DFT results

## HfTiGe4 (Amm2), (001) in-plane biaxial strain of +2.4%
DFT-LDA results
volume per atom: 16.6 A^3/atom

## CuAl5 (P-62m)
r2SCAN+rVV10 results
calculated band gap: 0.00 eV

## LuScO3 (P21/m)
RS-DDH results
calculated band gap: 6.28 eV

## ZrPdNiGa (F-43m)
DFT (PBEsol) results
lowest q = 0 optical phonon frequency ν_opt (minus sign if imaginary): 77.33 cm-1

## Ca2TeH2 (I4/mmm)
HSE06 hybrid DFT results
calculated band gap: 1.87 eV

## PtS (P42/mmc), at 9 GPa
DFT (PBEsol) results
remark: without LO-TO splitting
ω_max(Γ): 510 cm-1

## TiTaCo2Si2 (Amm2), (010) in-plane biaxial strain of -3.6%
rev-vdW-DF2 results
DOS within ~0.2 eV of E_F: 0.899 states/eV per atom
energy difference ΔE with respect to the unstrained lattice: 8.194 meV per atom
mean in-plane stress σ_∥ (positive = tensile): -0.718 GPa

## Ca6SeS4 (C2/m)
MACE-MPA-0+D3(BJ) (machine-learned potential) results
isotropic aggregate V_S: 3.550 km/s
θ_D from the mean sound velocity: 401.1 K

## wurtzite BSb
r2SCAN meta-GGA results
calculated minimum vertical band gap: 1.505 eV

## LaAgPdAu (Pmmm), fixed LaRhPdAu cell
DFT-LDA results
calculated band gap: 0.00 eV

## Zr2As (I4/mmm), [001] axis strained by +2%, remaining dimensions unchanged
LAK results
DOS within ~0.2 eV of E_F: 0.547 states/eV per atom

## YScRhNi (F-43m)
SCAN results
remark: doubtful: it includes the strain energy of another functional's geometry
E_form: -0.73 eV/atom

## Ag4TiTe2S2 (C2)
DFT (PBEsol) results
static relative permittivity: 11.3

## chalcopyrite AgGaS2, (001) in-plane biaxial strain of -3%
r2SCAN meta-GGA results
lowest q = 0 optical phonon frequency ν_opt (minus sign if imaginary): 33.22 cm-1
mean high-frequency relative permittivity: 6.355
orientationally averaged refractive index in the long-wavelength limit: 2.521
expt.: unstrained AgGaS2 (I-42d): electronic permittivity = 5.7 (optical reflectivity); unstrained AgGaS2 (chalcopyrite, I-42d): refractive index = 2.4

## Ga2Sb (P63/mmc)
SevenNet-l3i5 (machine-learned potential) results
volume per atom: 23.0 A^3/atom

## GeSi2 (I41/amd), ε_[100] = +1%, uniaxial
r2SCAN meta-GGA results
energy difference ΔE with respect to the unstrained lattice: 1.030 meV per atom
uniaxial stress (tension positive): 1.687 GPa

## zinc-blende CdSe (F-43m), ε_[110] = +1.5%, uniaxial
DFT-LDA results
energy difference ΔE with respect to the unstrained lattice: 0.906 meV per atom
uniaxial stress (tension positive): 0.699 GPa

## VTl2F4 (I4/mmm), (001) in-plane biaxial strain of +2.4%
PET-OMat-S (machine-learned potential) results
lowest q = 0 optical phonon frequency ν_opt (minus sign if imaginary): 28.38 cm-1

## Lu2Ru3Pt (R-3m)
WC results
remark: doubtful: it includes the strain energy of another functional's geometry
E_form: -0.53 eV/atom

## InAlPSb (P2221)
DFT (PBEsol) results
Hill-averaged shear modulus G_H: 29.46 GPa
modulus of elasticity (Hill average): 75.90 GPa
Hill-averaged Poisson ratio: 0.288
H_V (empirical estimate): 4.449 GPa
polycrystalline longitudinal elastic wave velocity v_l: 4.673 km/s
isotropic aggregate V_S: 2.550 km/s

## Sn3GeSi (R3m)
GFN1-xTB (tight binding) results
Hill-averaged shear modulus G_H: 18.53 GPa
modulus of elasticity (Hill average): 50.68 GPa
elastic constant C11: 92.11 GPa
elastic constant C12: 60.77 GPa
elastic constant C13: 42.05 GPa
elastic constant C33: 100.8 GPa

## EuMoCoP2 (I-4m2)
DFT (PBEsol) results
net magnetic moment μ: 1.36 μ_B/atom

## Cu2GaAlO4 (P-6m2)
HISS results
calculated minimum vertical band gap: 4.494 eV

## Sn2S3Se (Ima2), (001) in-plane biaxial strain of -2%
PET-MAD-S 1.6 (machine-learned potential) results
orientation-averaged phonon thermal conductivity at 300 K: 5.565 W/m-K
average κ_L at 300 K (isotopically pure): 5.672 W/m-K

## Ta2NiAl3 (P63/mmc), under an applied pressure of 5 GPa
EAM (force field) results
remark: doubtful: it relaxed to a cell whose proportions differ from the given one's by over 8%
volume per atom: 15.4 A^3/atom

## TaNb6VSe4 (I4mm)
PET-OMat-S (machine-learned potential) results
remark: doubtful: it includes the strain energy of another functional's geometry
TaNb3Se2–Nb3VSe2 mixing energy (P4mm endmembers as reference): 3.853 meV per atom

## NbCuCo4 (F-43m)
r2SCAN meta-GGA results
volume per atom: 12.2 A^3/atom

## SrSbAs (Cmcm)
r2SCAN meta-GGA results
remark: doubtful: it includes the strain energy of another functional's geometry
E_form: -0.86 eV/atom

## MgCu2SiS2Se2 (Fmm2)
DFT (PBEsol) results
bulk modulus K: 75 GPa

## Rb2AcYTe4 (P2/m)
r2SCAN+SOC results
E_form: -1.71 eV/atom

## Pt4Pd6LiAu (I4/mmm)
MACE-MPA-0 (machine-learned potential) results
Hill-averaged shear modulus G_H: 53.94 GPa
modulus of elasticity (Hill average): 145.5 GPa
elastic constant C11: 201.7 GPa
elastic constant C12: 147.1 GPa
elastic constant C13: 135.4 GPa
elastic constant C33: 201.8 GPa

## MgGa2Se2Te2 (C2)
BEEF-vdW results
volume per atom: 30.3 A^3/atom